Computed values

Compound & Space group & Functional & Result & lab value \\
\hline
V2GaN & R-3m, no. 166 & r2SCAN & ρλ along the worst axis 51.8 ×10⁻¹⁶ Ω m² & - \\
tetragonal lithium metaborate & - & HSE06 & computed energy band gap 9.21 eV & LiBO2 (P21/c): optical gap 7.56 eV (vacuum-UV transmission cutoff) \\
Y2FePtC & P4/mmm, no. 123 & r2SCAN & Y-4d N(E_F) per eV per Y atom 0.59; Fe-3d N(E_F) per eV per Fe atom 0.49; Pt-5d N(E_F) per eV per Pt atom 0.17; C-2p N(E_F) per eV per C atom 0.18 & - \\
Pd6Ga2P & P-62m, no. 189 & r2SCAN & formation energy from the elements -0.62 eV per atom & - \\
Zr2BS & P6_3/mmc, no. 194 & r2SCAN & absorptive part of the interband relative permittivity at 0.5 eV 1.9; absorptive part of the interband relative permittivity at 0.75 eV 2.6; absorptive part of the interband relative permittivity at 1 eV 4.3; absorptive part of the interband relative permittivity at 1.25 eV 11; absorptive part of the interband relative permittivity at 1.5 eV 17; absorptive part of the interband relative permittivity at 2 eV 13 & - \\
Y3Ir2Si3 & Cmcm & r2SCAN & density 8.02 g/cm³ & - \\
AgZn2Te3 & Cc, no. 9 & r2SCAN+rVV10 & average volume of silver atoms by Bader partitioning 24.2 Å3; average volume of zinc atoms by Bader partitioning 16.9 Å3; average volume of tellurium atoms by Bader partitioning 38.2 Å3 & - \\
CsRb2Sb2Cl9 & P-3m1 & r2SCAN+rVV10 & Cs 5p electron count per atom (filled states) 6.0; occupied Cs 5p band center relative to the valence band maximum -7.91 eV; Rb 4p electron count per atom (filled states) 6.0; occupied Rb 4p band center relative to the valence band maximum -10.67 eV; Sb 5s electron count per atom (filled states) 1.9; occupied Sb 5s band center relative to the valence band maximum -7.82 eV & - \\